{"formula": "MgCd5S4Te2", "sg": "P3m1", "xc": "SCAN", "remark": "doubtful: it includes the strain energy of another functional's geometry", "formation energy [eV/atom]": -0.8}
{"formula": "BaMgAg2Nb2O8", "sg": "P-3", "xc": "B1WC", "calculated band gap [eV]": 3.8}
{"formula": "Mn4FeRu3Ni4Ga4", "sg": "P-43m", "xc": "PBEsol+DMFT", "largest lasting moment of a d shell in the paramagnet [μB]": 3.361, "largest instantaneous moment of a d shell [μB]": 3.565}
{"formula": "C12H6N2O2S", "sg": "P2_1/c", "case": "at 4 GPa", "xc": "HSE06+D3", "volume [Å³/atom]": 9, "experiment": "C12H6N2O2S (P21/c) at ambient pressure: volume = 10.99 Å³/atom (120 K, diffraction)"}
{"formula": "Hf2Al", "sg": "Cmcm", "xc": "PBEsol", "remark": "without LO-TO splitting", "highest zone-center phonon [cm-1]": 281}
{"formula": "BaSiO3", "sg": "P2_12_12_1", "case": "+2.4% biaxial strain in the (001) plane", "xc": "r2SCAN-L", "calculated band gap [eV]": 4.9}
{"formula": "CsNO2", "sg": "P3_121", "xc": "HSE06", "calculated smallest direct gap [eV]": 4.491}
{"formula": "Si", "sg": "P43212", "xc": "r²SCAN", "median energy of the optical transitions [eV]": 3.269}
{"formula": "Zr2PbP", "sg": "P6_3/mmc", "case": "-0.5% biaxial strain in the (10-10) plane", "xc": "r²SCAN", "lattice constant c [Å]": 14.54, "density [g/cm³]": 8.011, "mean distance to the nearest neighbour [Å]": 2.697, "shortest distance from Pb to its first shell of neighbours [Å]": 3.100, "longest distance from Pb to its first shell of neighbours [Å]": 3.101, "strain normal to the (10-10) plane [%]": 0.768}
{"formula": "MnCo2Bi3S6", "sg": "C2/m", "xc": "HSE06", "remark": "doubtful", "formation energy [eV/atom]": -0.4}
{"formula": "As2SO2", "sg": "C2", "xc": "r2SCAN+D3(BJ)", "volume [Å³/atom]": 19}
{"formula": "PbFCl-type BaFBr", "xc": "PBEsol", "remark": "without LO-TO splitting", "highest zone-center phonon [cm-1]": 264}
{"formula": "SnGe2Si3N8", "sg": "Pm", "xc": "SCAN", "hole mass (harmonic mean over directions) [m_e]": 1.373}
{"formula": "InGa4P5", "sg": "Cm", "case": "on the lattice of InGa4As5", "xc": "r²SCAN", "electron effective mass [m_e]": 0.07}
{"formula": "mawsonite (Cu6Fe2SnS8)", "case": "+3% biaxial strain in the (001) plane, other dimensions held", "xc": "PBEsol", "remark": "not the ground state", "density of states within about 0.4 eV of the Fermi level [states/eV per atom]": 0.462, "spin polarisation near the Fermi level [%]": 26.93, "largest spin moment on one atom [μB]": 2.257, "energy relative to the unstrained cell [meV/atom]": 16.42, "mean in-plane stress, positive in tension [GPa]": 4.867}
{"formula": "PdAu2In6", "sg": "C2/c", "xc": "r²SCAN", "density [g/cm³]": 9.537, "mean distance to the nearest neighbour [Å]": 2.782, "lattice constant a [Å]": 7.980, "lattice constant b [Å]": 13.79, "lattice constant c [Å]": 7.988, "β of the conventional cell [°]": 109.5}
{"formula": "InGaMgO4", "sg": "R3m", "case": "+0.8% biaxial strain in the (0001) plane", "xc": "r²SCAN", "electron effective mass [m_e]": 0.27}
{"formula": "half-Heusler TiNiGe", "sg": "F-43m", "xc": "HSEsol", "lowest optical phonon at the zone centre (negative if imaginary) [cm⁻¹]": 256.9}
{"formula": "Ca2Bi2O7", "sg": "C2/m", "xc": "SevenNet-0 (machine-learned potential)", "bulk modulus [GPa]": 63}
{"formula": "PdNiInSn", "sg": "P4mm", "xc": "RPA@r2SCAN", "formation energy [eV/atom]": -0.2}
{"formula": "LuScSb", "sg": "I4/mmm", "xc": "PET-OMat-S (machine-learned potential)", "bulk modulus [GPa]": 70}
{"formula": "MnGe", "sg": "P6/mmm", "case": "spins ferromagnetic", "xc": "RPA@PBEsol", "remark": "doubtful: it includes the strain energy of another functional's geometry", "formation energy [eV/atom]": -0.1}
{"formula": "TiSi2O6", "sg": "C2", "xc": "r²SCAN", "lattice constant a [Å]": 9.317, "lattice constant b [Å]": 4.913, "lattice constant c [Å]": 5.636, "density [g/cm³]": 2.576, "mean distance to the nearest neighbour [Å]": 1.640, "β of the conventional cell [°]": 91.03}
{"formula": "Nb3MoAs6", "sg": "Cm", "case": "at 3 GPa", "xc": "r²SCAN", "volume [Å³/atom]": 18}